Simulation summary

Crystal & Symmetry & System & Functional & Remark & Result & measured \\
\hline
ordered Zr$_{0.5}$Hf$_{0.5}$Se$_{2}$ & Pmmn, no. 59 & - & HSE06@PBE & doubtful: the step to a band edge, which was taken from another method's bands, may not hold here & theoretical band gap 1.05 eV & - \\
beta-MoSi2 & P6222 & +1.2% biaxial strain in the (0001) plane & PET-OMAD-S (machine-learned potential) & without LO-TO splitting & top optical phonon 406 cm⁻¹ & unstrained MoSi2 (I4/mmm): highest zone-centre phonon = 440 cm⁻¹ (Raman scattering) \\
Ru$_{5}$Pt$_{3}$ & Pmm2, no. 25 & - & PET-OMAD-S (machine-learned potential) & - & shear modulus (Hill average) 134.5 GPa; Young's modulus (Hill average) 351.3 GPa & - \\
Ag$_{2}$CuAl & P4/mmm, no. 123 & - & MACE-MPA-0 (machine-learned potential) & - & bulk modulus 101 GPa & - \\
WMoS2Se2 & P3m1 & -2% biaxial strain in the (0001) plane & HSE06@PBE & - & theoretical band gap 0.90 eV & WMoS2Se2 (alloy, P63/mmc): optical gap = 1.74 eV (nanostructure, UV-Vis absorbance) \\
Cr6Cu2CN & Fm-3m & +2.4% biaxial strain in the (111) plane & CHGNet 0.3.0 (machine-learned potential) & - & volume 11.2 Å³ per atom & - \\
Sr2HfNbO6 & P4/mmm, #123 & - & BLYP & - & density of states within about 0.2 eV of the Fermi level 0.294 states/eV per atom & - \\
Ba$_{3}$Ti$_{2}$SnO$_{9}$ & Cmmm, no. 65 & at p = 5 GPa & PBEsol+U & - & theoretical smallest direct gap 2.721 eV & - \\